crystal, symmetry, case, theory, V/N [Å³/atom], experiment
Rh3Pt2Ge3, Pbam, no spin, r²SCAN, 14.9, -
Li5In2Al3S10, C2, -, r²SCAN, 20.9, -
Rb2WI2Br4, I4/mmm, -, r²SCAN+U+rVV10, 35.1, -
TiCu2Zn3, P-3m1, -, r²SCAN, 13.6, -
LiCaAlN2, P2_1/c, -, r²SCAN+rVV10, 11.3, -
MgMn19O20, I-4, -, r²SCAN+U, 13.2, -
LiPdF4, I4_1md, -, r²SCAN, 11.8, -
beta-manganese(II) pyrovanadate, -, -, HSE, 12.9, volume 12.85 Å³/atom (diffraction)
lithium aluminum nitride (Li3AlN2), I-42d, -, GGA-PBE, 9.0, Li3AlN2 (Ia-3): volume 8.87 Å³/atom (diffraction)
Na2CoP2O7, C2/c, -, HSE, 11.6, -
CaGa2P2, R-3m, -, HSE, 21.1, -
BaAg2SnS4, I222, -, r²SCAN, 25.4, volume 24.78 Å³/atom (diffraction)